Simulation summary

| compound | symmetry | system | method | remark | result | observed |
|---|---|---|---|---|---|---|
| PbCdCl4 | P4/mmm, No. 123 | - | DFT-PBE | - | energy of formation -1.0 eV/atom | - |
| molybdenum sulfide selenide | P-3m1, No. 164 | +1.6% biaxial (0001) strain at constant perpendicular cell length | HSE06@PBE | - | calculated band gap 0.8 eV | MoSeS (P3m1): band gap = 1.96 eV (film, 1 layer, 13 K, scanning tunnelling spectroscopy) |
| CrTi4NbN6 | P-3m1, No. 164 | uniaxially strained by +1% along [0001] | DFT-PBEsol | - | volume 9 Å³/atom | - |
| In4TeSeS2 | P3m1, No. 156 | - | PBE+D3(BJ) | - | volume 29 Å³/atom | - |
| rock-salt InN | Fm-3m | - | AM05 | - | shear modulus (Hill average) 102.1 GPa; Young's modulus (Hill average) 254.4 GPa; elastic constant C11 276.6 GPa; elastic constant C12 112.5 GPa; elastic constant C44 118.1 GPa; Poisson's ratio (Hill average) 0.246 | - |
| Pb2ZrHfO6 | P4mm, No. 99 | at the lattice parameters of Pb2ZrTiO6 | DFT-PBE | - | lowest optical phonon at the zone centre (negative if imaginary) 14.01 cm⁻¹; mean electronic relative permittivity 5.941; long-wavelength refractive index (mean over directions) 2.438; birefringence (extraordinary less ordinary index) -0.094 | - |
| SrCaSn2O6 | Fm-3m, No. 225 | - | DFT (r2SCAN) | - | energy of formation -2.4 eV/atom | - |
| Ru3PtNi8 | C2/m, No. 12 | - | DFT-PBEsol | - | energy of formation 0.1 eV/atom | - |
| body-centered cubic ruthenium metal | - | - | DFT-PBE | - | density of states within about 0.2 eV of the Fermi level 2.026 states/eV per atom; mean Fermi velocity 3.597 10⁵ m/s | - |
| Sn3SSe2 | P-3m1 | at 1.5 GPa | vdW-DF-C09 | without LO-TO splitting | top optical phonon 211 cm-1 | - |
| lithium calcium silicate | P3_121, No. 152 | uniaxially strained by +1.2% along [0001] | DFT-PBEsol | - | mean transverse strain -0.318 % | - |
| Ta3Mo3N4 | P4mm, No. 99 | uniaxially strained by +0.5% along [110] | DFT-PBE | - | lattice constant a 3.050 Å; lattice constant c 12.63 Å; density 12.53 g/cm³; mean distance to the nearest neighbour 2.175 Å; shortest distance from N to its first shell of neighbours 2.132 Å; longest distance from N to its first shell of neighbours 2.272 Å | - |
| titanium orthosilicate | P2, No. 3 | under uniaxial strain of +2.25% in the [010] direction, other dimensions fixed | DFT-PBEsol | - | energy relative to the unstrained cell 1.004 meV/atom; uniaxial stress, positive in tension 1.081 GPa | - |
| Cu4OS | P-43m, No. 215 | uniaxially strained by -1% along [111] | DFT-PBE | - | calculated smallest direct gap 1.165 eV | - |
| beta-germanium(IV) nitride | P6_3/m, No. 176 | initial space group P63/m | DFT-PBE | doubtful: it includes the strain energy of another functional's geometry | energy of formation 0.0 eV/atom | Ge3N4 (phase not stated): formation enthalpy = -65.3 kJ/mol (298 K) |
| NaCrSe2 | C2/m, No. 12 | external pressure of 1 GPa | DFT-PBE | not the ground state | net moment 0.0 μB/atom | NaCrSe2 (R-3m) at ambient pressure: saturation moment per atom = 0.75 μB (single crystal, in a saturating field, 2 K, SQUID magnetometry) |
| potassium triselenide | Cmc2_1, No. 36 | (010) plane strained biaxially by -1% | CHGNet 0.3.0 (machine-learned potential) | doubtful: it relaxed to a cell whose proportions differ from the given one's by over 8%; without LO-TO splitting | top optical phonon 182 cm-1 | - |
| Sr2HfZrO6 | P4/mmm, No. 123 | external pressure of 6 GPa | PET-MAD-S 1.6 (machine-learned potential) | - | volume 14 Å³/atom | - |
| FeTaO2Se2 | P2/m, No. 10 | - | DFT-PBEsol | - | net moment 0.0 μB/atom | - |
| NiAs-type platinum monobismuthide | - | - | DFT (LDA) | - | density of states within about 0.2 eV of the Fermi level 0.467 states/eV per atom; mean Fermi velocity 9.138 10⁵ m/s | - |
| stannic oxide | Fddd, No. 70 | - | TPSS | doubtful: it includes the strain energy of another functional's geometry | energy of formation -1.3 eV/atom | SnO2 (P42/mnm): formation enthalpy = -577.6 kJ/mol (298 K) |
| cubic zinc(II) selenide | - | (001) plane strained biaxially by +1.5% | Stillinger-Weber (force field) | without LO-TO splitting | top optical phonon 336 cm-1 | unstrained ZnSe (zinc blende, F-43m): highest zone-centre phonon = 205 cm⁻¹ (powder, 300 K, Raman scattering) |
| Co2NiAg | R3m, No. 160 | - | DFT-PBEsol | - | lattice constant a 2.582 Å; lattice constant c 25.08 Å; density 9.788 g/cm³; mean distance to the nearest neighbour 2.452 Å | - |
| AgCuN | P-6m2 | - | PBE+D2 | - | density of states within about 0.2 eV of the Fermi level 0.396 states/eV per atom; mean Fermi velocity 5.269 10⁵ m/s | - |